We ran MACE-MPA-0+D3(BJ) (machine-learned potential) on Ga3ScO6 [Cm] and found that its enthalpy of formation is -2.5 eV per atom.
We ran GGA-PBEsol on Sr2HfTiO6 [P4/mmm] and found that its lattice parameter a is 4.016 Å, its unit cell dimension c is 7.962 Å, its theoretical density is 6.433 g/cm^3 and its avg. NN distance r_NN is 2.129 Å.
We ran GGA-PBEsol on HfSiCSn [Cm] (at 0.5 GPa) and found that its lattice parameter a is 25.11 Å, its lattice constant b is 3.148 Å, its unit cell dimension c is 5.468 Å, its theoretical density is 7.926 g/cm^3, its avg. NN distance r_NN is 2.208 Å and its mean distance between the Hf site and its first-shell neighbors is 2.987 Å.
We ran GGA-PBEsol on BiRuAl2O6 [R3] and found that its electronic DOS in a window of about ±0.2 eV centered on the Fermi energy is 0.430 states/eV per atom, its DOS spin polarization near E_F is -92.60 % and its max. atomic spin moment m_s is 0.746 μB.
When HfTa2NbN4 [P-6m2] ((0001) in-plane biaxial strain of +3.6%) is calculated with GGA-PBEsol, the electronic DOS in a window of about ±0.2 eV centered on the Fermi energy is 0.310 states/eV per atom, the E_strained − E_unstrained is 57.92 meV per atom and the average in-plane normal stress (+ tensile, − compressive) is 22.45 GPa.
When β-Cr2N [P-31m] ((0001) in-plane biaxial strain of -0.75%) is calculated with GGA-PBEsol, the atomic volume is 9 Å³ per atom. In experiments on unstrained Cr2N (P-31m), the volume is 9.97 Å³/atom (diffraction).
We ran WC on SnGe2Si3N8 [C2] ((001) in-plane biaxial strain of +2%) (remark: doubtful) and found that its hole conductivity effective mass (directional harmonic mean) is 1.354 m_e.
When W2Mo2SSe7 [P3m1] is calculated with r²SCAN (remark: doubtful), the effective mass of electrons is 0.66 m_e.
When TlAlPAs [P3m1] is calculated with SevenNet-0 (machine-learned potential) (remark: without LO-TO splitting), the top zone-centre optical mode is 402 cm⁻¹.
When Li2HfMoO6 [R3] is calculated with PET-OMat-S (machine-learned potential), the lowest zone-center optical phonon frequency (negative if imaginary) is 142.3 cm⁻¹.
We ran GGA-PBEsol on In4AsN3 [P-43m] and found that its lowest zone-center optical phonon frequency (negative if imaginary) is 81.22 cm⁻¹.
When MgNiO2 [C2/m] is calculated with GGA-PBEsol (remark: not the ground state), the effective mass of electrons is 1.17 m_e.
When FeCo3PtNi3 [P-4m2] is calculated with GGA-PBEsol, the lattice parameter a is 3.574 Å, the unit cell dimension c is 6.974 Å, the theoretical density is 11.26 g/cm^3, the avg. NN distance r_NN is 2.473 Å, the smallest first-neighbour distance of platinum is 2.527 Å and the largest Pt–ligand distance in the first coordination shell is 2.540 Å.
When B2NP [Pmm2] is calculated with GFN1-xTB (tight binding), the atomic volume is 12 Å³ per atom.
When In2GaAlP4 [I-4] (+2% biaxial strain in the (100) plane, other dimensions held) is calculated with PBE0@PBE, the theoretical electronic band gap is 2.6 eV. When unstrained Al0.25Ga0.25In0.5P (alloy, F-43m) is measured, the band gap is 2.25 eV (disordered alloy, at direct-indirect crossover composition).
When Sc3In2N5 [I4/mmm] ((001) in-plane biaxial strain of -1%) is calculated with PET-OMat-S (machine-learned potential) (remark: without LO-TO splitting), the top zone-centre optical mode is 594 cm⁻¹.
When Al4PAsSb2 [I-4] is calculated with MACE-MPA-0 (machine-learned potential), the compression modulus is 66 GPa.
When CsCl-type RuSi [Pm-3m] (at 12 GPa) is calculated with GGA-PBEsol, the electronic DOS in a window of about ±0.2 eV centered on the Fermi energy is 0.106 states/eV per atom.
When α-LiAlO2 [R-3m] (ε = -1.5% along [0001], all other strain components zero) is calculated with RPBE, the static dielectric constant κ is 13.
When Mg2Pd3O8 [P63mc] (under +2.25% shear between [1-100] and [0001]) is calculated with r2SCAN+rVV10 (remark: doubtful: the k-points may have missed a band edge, or a crossing of bands), the effective mass of electrons is 1.44 m_e.
We ran GGA-PBEsol on TiBiFe2O6 [R3] and found that its lattice parameter a is 5.270 Å, its unit cell dimension c is 14.06 Å, its theoretical density is 6.845 g/cm^3, its avg. NN distance r_NN is 1.984 Å, its smallest first-neighbour distance of bismuth is 2.276 Å and its largest Bi–ligand distance in the first coordination shell is 2.456 Å.
We ran GGA-PBE on Bi3SbPO4Cl [Cm] ((001) in-plane biaxial strain of +2.4%) and found that its theoretical minimum direct band gap is 1.139 eV.
We ran GGA-PBEsol on Hf3Sn3N8 [R-3m] and found that its atomic volume is 13 Å³ per atom.
When Pt7Li [Fm-3m] is calculated with GFN1-xTB (tight binding), the compression modulus is 177 GPa.